DFT results

ScInGa2O6 in P3m1 | DFT (PBE) | theoretical direct band gap 1.954 eV
WMoSe4 in P-3m1 | GFN1-xTB (tight binding) | theoretical direct band gap 1.232 eV; vs lab value: WMoSe4 (alloy, P63/mmc): smallest direct gap = 1.6 eV (80 K, reflectance)
antiferrodistortive STO, +1% uniaxial strain along [001] | DFT (PBEsol) | theoretical direct band gap 1.996 eV; vs lab value: unstrained SrTiO3 (I4/mcm): band gap = 3.2 eV (single crystal, 4.2 K, spectroscopic ellipsometry)
MgAl2ZrO6 in P4/mmm | HSE06@PBE | theoretical direct band gap 4.705 eV
GaAl2InO6 in Cm, +2% biaxial strain in the (001) plane | HSE06@PBE | theoretical direct band gap 3.688 eV
rubidium tetrabromopalladate (Rb2PdBr4) in P4/mmm, on the lattice of K2PdBr4 | DFT (PBE) | theoretical direct band gap 1.147 eV
Al2PAs in P3m1, +0.75% biaxial strain in the (0001) plane | HSE06@PBE | theoretical direct band gap 2.904 eV
bismuth oxyselenide (Bi2O2Se) in I4/mmm, on the lattice of Y2O2Se | DFT (PBEsol) | theoretical direct band gap 1.548 eV